Computed values

Q: What does optB86b-vdW give for Nb2Se (P4/nmm)?
A: The density of states within about 0.4 eV of the Fermi level is 0.603 states/eV per atom.

Q: What does DFT-HSE06 give for Mo3Al (Immm)?
A: The formation energy is -0.1 eV per atom.

Task: estimate the DFT-HSE06 result for Li9NS3 (Pm-3m).
Answer: volume 13 Å³ per atom

Q: What does DFT-PBEsol give for MgCdHg2Te4 (I-42m)?
A: The elastic constant C33 is 50.09 GPa, the elastic constant C44 is 18.58 GPa, the Poisson's ratio (Hill average) is 0.351, the longitudinal speed of sound in a polycrystal is 3.014 km/s, the transverse speed of sound in a polycrystal is 1.443 km/s and the elastic Debye temperature is 148.8 K.

Task: estimate the DFT (LDA) result for CaGeN (P4/nmm).
Answer: formation energy -1.1 eV per atom

Q: What does PET-OMAD-S (machine-learned potential) give for HfNb4 (R-3m) (remark: without LO-TO splitting)?
A: The highest zone-center phonon is 162 cm⁻¹.

Q: What does DFT (LDA) give for Pb2AlTaO6 (Fm-3m)?
A: The electron effective mass is 0.26 electron masses.

Q: What does rVV10 give for Zr2SnS3Se3 (P3m1)?
A: The bulk modulus is 37 GPa.

Task: estimate the DFT-r2SCAN result for ScGaN2 (P2/m) (+1.2% biaxial strain in the (100) plane) (remark: without LO-TO splitting).
Answer: highest zone-center phonon 708 cm⁻¹

Q: What does DFT-r2SCAN give for LiK3S2 (P-4m2)?
A: The hole mass (harmonic mean over directions) is 3.261 m_e.

Q: What does optB88-vdW give for 1T-NbTe2 (under an applied pressure of 2 GPa)?
A: The volume is 27 Å³ per atom.
When NbTe2 (C2/m) at ambient pressure is measured, the volume is 26.20 Å³/atom (diffraction).

Q: What does DFT-PBEsol give for Ti3Ir2Ga3 (P-62m) (same cell size and shape as Ti3Co2Ga3)?
A: The density of states within about 0.2 eV of the Fermi level is 0.398 states/eV per atom.

Task: estimate the DFT-PBEsol result for Ba2ZrTiO6 (Fm-3m) (remark: without LO-TO splitting).
Answer: highest zone-center phonon 779 cm⁻¹

Task: estimate the DFT-HSE06 result for LaYS2 (R-3m).
Answer: density of states within about 0.2 eV of the Fermi level 0.385 states/eV per atom and mean Fermi velocity 7.315 10⁵ m/s

Task: estimate the DFT-r2SCAN result for PdPtBr6 (R-3).
Answer: density 6.321 g/cm³, mean distance to the nearest neighbour 2.535 Å, lattice constant a 6.340 Å, lattice constant c 17.68 Å and mean distance from the Pd site to its 6 nearest neighbours 2.600 Å

Task: estimate the DFT-HSE06 result for NaHf2N3 (P-3m1) ((0001) biaxial strain, ε = -0.5%).
Answer: strain normal to the (0001) plane 0.169 %